With rVV10, we obtain for NdB₆ (neodymium hexaboride) in Pm3̄m, #221 a lattice constant a of 4.141 Å. Measurements on NdB6 (Pm-3m) find a = 4.128 Å (cubic).

Calculations on hexagonal lanthanum oxysulfide with r2SCAN+rVV10 yield a lattice constant a of 4.045 Å and a lattice constant c of 6.938 Å. Experimentally, it has a = 4.049, c = 6.939 Å (single crystal).